Calculated properties

C₇F₅N (Pc); HSE06+D3; atomic volume: 13 A^3/atom; vs experiment: C7F5N (Cmce): volume = 12.91 Å³/atom (180 K, diffraction)
SbS (P3̄m1); r2SCAN+D3(BJ); atomic volume: 26 A^3/atom